Computed values

1. C11b niobium disilicide(100) slab (I4/mmm, No. 139), d_slab = 8.2 Å: MACE-MPA-0 (machine-learned potential) surface energy γ 2.05 J/m²
2. PtNiSi2(100) slab (Pmn2_1, No. 31), d_slab = 7.0 Å: GGA-PBE WF 4.83 eV
3. RhSn(001) slab (P2_13, No. 198), d_slab = 10.3 Å: GGA-PBEsol WF 4.47 eV
4. Ni2GeSi (Pmn21), (100) surface, 6.7 Å film: GGA-PBE electronic DOS in a window of about ±0.2 eV centered on the Fermi energy 0.428 states/eV per atom
5. B3 aluminium phosphide(110) slab, d_slab = 7.8 Å: GGA-PBE average nearest-neighbor distance 2.346 angstrom, slab thickness between the outermost nuclei 6.227 angstrom, shortest interatomic distance d_min 2.337 angstrom
6. LuThAl6(11-20) slab (P-6m2, No. 187), d_slab = 6.3 Å: r²SCAN average nearest-neighbor distance 2.803 angstrom, slab thickness between the outermost nuclei 5.968 angstrom, shortest interatomic distance d_min 2.714 angstrom
7. Pt2STe (R3m), sheet, 2 layers: optB88-vdW theoretical energy gap 0.00 eV
8. hafnium monosilicide(10-10) slab (P6_3/mmc, No. 194), d_slab = 15.9 Å: WC electronic DOS in a window of about ±0.2 eV centered on the Fermi energy 0.272 states/eV per atom
9. ordered InSb0.75As0.25 (P-43m, No. 215), neutral Sb vacancy defect, periodic cell with 32 atoms: LDA theoretical energy of the lowest unoccupied state relative to the highest occupied state 0.000 eV
10. MoVS2Se2 (P3m1, No. 156), Cr substituting for Mo, 1/4 substitution: PBE+D3(BJ) electronic DOS in a window of about ±0.4 eV centered on the Fermi energy 0.298 states/eV per atom, spin polarization P close to the Fermi level -21.60 %, total magnetic moment per cell 3.151 μ_B, largest local magnetic moment (spin contribution) 0.738 μ_B
11. MoPI (P6_3mc, No. 186), 2D form, 2-layer slab: LDA (remark: doubtful) WF 5.31 eV
12. ordered Sb2Se1.5Te1.5, 2D form: GGA-PBE (remark: doubtful) electron affinity 4.40 eV
13. vacancy-ordered double perovskite rubidium hexachlorotitanate(111) slab (Fm-3m, No. 225), d_slab = 22.8 Å: LDA (remark: doubtful: it includes the strain energy of another functional's geometry) surface energy γ 0.15 J/m²
14. ordered Ge0.5Si0.5O2(001) slab (P2_1, No. 4), d_slab = 21.1 Å: GGA-PBEsol surface energy γ 1.58 J/m²
15. K2La2Zr3SnO12 (I4mm): GGA-PBE (remark: doubtful) m_e* 0.77 m₀
16. B19 TiPd(001) slab, d_slab = 9.8 Å: GGA-PBE surface energy γ 1.71 J/m²
17. InGaAl4N6 (R3): LDA m_e* 0.25 m₀
18. MoSeTe (Pmn2_1, No. 31), 2D form, 2-layer slab: PBE+D3(BJ) (remark: doubtful) WF 4.32 eV
19. TiSi2-type titanium digermanide: r2SCAN+D3(BJ) electronic DOS in a window of about ±0.4 eV centered on the Fermi energy 0.345 states/eV per atom
20. GeSb2Te4 (R3m), Bi substituting for Te (next to 3 Sb), 1 in 16: LAK theoretical energy of the lowest unoccupied state relative to the highest occupied state 0.000 eV
21. PdAu2 (I4/mmm, No. 139): LDA electronic DOS in a window of about ±0.2 eV centered on the Fermi energy 0.371 states/eV per atom, avg. Fermi velocity v_F 8.450 10⁵ m/s
22. MoGeSi (Cmcm, No. 63): GGA-PBE (remark: doubtful) electronic DOS in a window of about ±0.2 eV centered on the Fermi energy 0.139 states/eV per atom
23. GaAlO3 (Cm, No. 8), Pb substituting for Al (4-fold site), Pb doping level: 16.7%: GGA-PBE total magnetic moment per cell 0.958 μ_B, largest local magnetic moment (spin contribution) 0.412 μ_B
24. cobalt(II) telluride (P6_3/mmc, No. 194): GGA-PBEsol unit cell dimension a 3.851 angstrom, lattice constant c 5.203 angstrom [measured: a = 3.886, c = 5.36 Å (NiAs type)]
25. ordered In0.5Al0.5P (P3m1, No. 156), Pb substituting for Al, 1/9 substitution: HSE03 (remark: doubtful) total magnetic moment per cell 1 μ_B
26. rock-salt TiN (Fm-3m), (001) surface, 12.6 Å film: r²SCAN WF 2.75 eV [measured: TiN (Fm-3m): work function 3.75 eV]
27. TiAuAg2(110) slab (P4/mmm, No. 123), d_slab = 4.8 Å: GGA-PBEsol surface energy γ 1.14 J/m²
28. CdI2-type magnesium bromide, 2D form, 3-layer slab: HSE06@PBE theoretical energy gap 5.80 eV [measured: bulk MgBr2 (P-3m1): band gap 8.2 eV]
29. matlockite-type SrFCl (P4/nmm): MACE-MPA-0 (machine-learned potential) cell volume per atom 20.4 Å^3/atom [measured: volume 19.74 Å³/atom (diffraction)]
30. ordered Sc0.5Al0.5N (Cm, No. 8), Sr substituting for Sc (site 2 of 3), Sr doping level: 8.33%: GGA-PBEsol total magnetic moment per cell 1 μ_B, largest local magnetic moment (spin contribution) 0.456 μ_B
31. Li4ClF3 (Pm-3m, No. 221): GGA-PBE theoretical density 2.282 g cm⁻³, average nearest-neighbor distance 2.220 angstrom, unit cell dimension a 4.439 angstrom, avg. distance from F to its 6 NNs 2.220 angstrom, avg. distance from Cl to its 6 NNs 2.220 angstrom
32. Co2PtNi2(11-20) slab (R3m, No. 160), d_slab = 7.7 Å: GGA-PBE electronic DOS in a window of about ±0.2 eV centered on the Fermi energy 1.310 states/eV per atom, spin polarization P close to the Fermi level -72.97 %, largest local magnetic moment (spin contribution) 1.968 μ_B